Calculated properties

According to HSE06@PBE, a (11-20)-oriented surface of rhombohedral gallium sesquisulfide (Ga2S3) (R-3c, No. 167) (12.4 Å slab) has a calculated energy gap of 2.11 eV. When bulk Ga2S3 (Cc) is measured, the band gap is 2.8 eV.

According to DFT (PBEsol), orthorhombic nickel germanide(010) (5.2 Å slab) has a surface energy per unit area of 1.67 J/m^2.

According to DFT (PBEsol), a neutral missing S atom (next to 3 Hf) in a sheet of Hf2SnS6 (calculated in a cell of 27 atoms) has an electron work function of 5.35 eV.

At the WC level, a (110)-oriented surface of cubic indium(III) nitride (InN) (F-43m, No. 216) (8.9 Å slab) shows a CBM depth below vacuum of 4.82 eV. In experiments on InN (P63mc), the electron affinity is 5.8 eV.

According to r2SCAN+rVV10, a 2D slab of ε-gallium(II) telluride (2-layer slab) (remark: doubtful) has a CBM depth below vacuum of 3.93 eV.

At the vdW-DF-C09 level, monoclinic Al7InP3As2Sb3 (Pm, No. 6) (remark: doubtful: it includes the strain energy of another functional's geometry) shows a formation energy from the elements of -0.30 eV atom⁻¹.

At the SevenNet-0 (machine-learned potential) level, a neutral O interstitial in NaLiAsPN4 (I-4) (32-atom cell, from the pure elements) shows an E_f of 0.75 eV.

According to HSE06@PBE, the (11-20) surface of MgZn3S2Se2 (P3m1) (5.9 Å film) has an ionization energy of 6.69 eV.

According to DFT (PBE), monoclinic HfZrGe2O8 (Pm, No. 6) has a directionally averaged hole effective mass (harmonic mean) of 3.528 m₀.

At the r2SCAN+rVV10 level, a Cl atom occupying a S lattice site (site 3 of 3) in trigonal TaWS3Te (P3m1, No. 156) (16.7% Cl-doped) (remark: doubtful) shows an electronic density of states near the Fermi level (within about 0.4 eV) of 0.206 states/eV per atom.

According to revTPSS, rhombohedral ScInO3 (R-3, No. 148) has a calculated largest eigenvalue gap in the neighborhood of the Fermi level of 3.079 eV and a calculated energy of the lowest unoccupied state relative to the highest occupied state of 3.079 eV.

At the DFT (PBE) level, the (100) surface of HfSiTe (P4/nmm) (3.7 Å film) shows an electronic density of states near the Fermi level (within about 0.2 eV) of 0.847 states/eV per atom.

At the r2SCAN meta-GGA level, a Ge atom occupying a Si lattice site in orthorhombic TiNiSi (1 in every 8 substituted) (remark: doubtful: it includes the strain energy of another functional's geometry) shows a substitution energy E_sub of 0.50 eV.

At the DFT-LDA level, a 2D slab of rhombohedral BiSbSeTe2 (R3m, No. 160) (2-layer slab) (remark: doubtful) shows a CBM depth below vacuum of 4.78 eV.

At the DFT (PBEsol) level, the (110) surface of Rh2CdPb3 (Fmm2) (10.0 Å film) shows an electron work function of 4.12 eV.

At the DFT (PBE) level, a slab model of the (111) surface of NbCd3 (approximately 12 Å thick, with Pb on the outermost Cd sites) shows an electron work function of 3.85 eV.

At the BLYP level, a Si atom occupying a B lattice site in cubic BAl3N4 (P-43m, No. 215) (1 in every 4 substituted) shows a calculated largest eigenvalue gap in the neighborhood of the Fermi level of 3.567 eV and a calculated energy of the lowest unoccupied state relative to the highest occupied state of 0.000 eV.

At the CHGNet 0.3.0 (machine-learned potential) level, β-molybdenum monoboride shows a V/N of 10.5 Å³/atom. Experimentally, MoB (I41/amd) has a volume of 10.23 Å³/atom (diffraction).

According to DFT (PBEsol), tetragonal LaScBi2Al4O12 (P-42m, No. 111) (remark: doubtful: the cell and its end members may not have kept one structure) has a mixing enthalpy with respect to P42/mcm LaBiAl2O6 and P42/mcm ScBiAl2O6 of -2.207 meV atom⁻¹.

At the r2SCAN+D3(BJ)-ATM level, a Zr atom occupying a Ti lattice site in orthorhombic TiTaSi4 (F222, No. 22) (1 in every 6 substituted) (remark: doubtful: it includes the strain energy of another functional's geometry) shows a substitution energy E_sub of 0.23 eV.

At the optB88-vdW level, tetragonal Sc2BiO4Br (P4/mmm, No. 123) (remark: doubtful: it includes the strain energy of another functional's geometry) shows a formation energy from the elements of -2.67 eV atom⁻¹.

At the PBEsol+U level, L12-ordered Fe3Pt shows an electronic density of states near the Fermi level (within about 0.4 eV) of 0.820 states/eV per atom, a spin polarisation in the vicinity of the Fermi level of -77.71 % and a largest atomic spin magnetic moment of 3.205 μB. In experiments on it, the ordered moment is 2.7 μB (for Fe).

According to PBEsol+D3(BJ), triclinic AlInGaAs3 (P1, No. 1) (remark: doubtful: it includes the strain energy of another functional's geometry) has a mixing enthalpy with respect to Cc In2GaAs3 and Cc Al2GaAs3 of 0.545 meV atom⁻¹.

At the HSE06 hybrid DFT level, a sheet of SnZnSe2 (R3m) (1 layer) shows a calculated energy gap of 1.96 eV.

At the HSE03 level, monoclinic In3Ga3AsP4Sb (Pm, No. 6) (remark: doubtful: it includes the strain energy of another functional's geometry) shows a mixing enthalpy with respect to Pm In3Ga3As5Sb and Pm In3Ga3P5Sb of 2.765 meV atom⁻¹.

At the DFT (PBE) level, rhombohedral PdAu(11-20) (R-3m, No. 166) (5.6 Å slab) shows an electron work function of 5.12 eV.

At the DFT-LDA level, a neutral missing Sn atom (site 2 of 3) in triclinic HfSn3S8 (P1, No. 1) (calculated in a cell of 24 atoms) (remark: doubtful) shows a net magnetic moment of the simulation cell (spin only) of 0.125 μB and a largest atomic spin magnetic moment of 0.043 μB.

At the WC level, a neutral missing O atom (next to 1 Si) in orthorhombic ordered Sn0.75Si0.25O2 (Immm, No. 71) (36-atom supercell, elemental reference states) (remark: doubtful: it includes the strain energy of another functional's geometry) shows an E_f of 3.56 eV.

At the r2SCAN meta-GGA level, a Pd atom occupying a Co lattice site in skutterudite cobalt triantimonide (1 in every 8 substituted) shows a unit-cell parameter a of 9.115 Å, an average distance from the impurity site to the 6 nearest atoms of 2.646 Å and a ΔV/V (per-atom volumes) of 2.125 %.

At the DFT-LDA level, a Ga substitutional in germanium-IV (1 in every 32 substituted) shows an electronic density of states near the Fermi level (within about 0.4 eV) of 0.177 states/eV per atom.

According to r2SCAN meta-GGA, Ge substituting for As (site 1 of 5) in In6As5Sb (P3m1) (1 in 15) has a substitution energy E_sub of 1.34 eV.

According to DFT (PBE), ZrTiO4 (P2/c) has a V/N of 13.2 Å³/atom.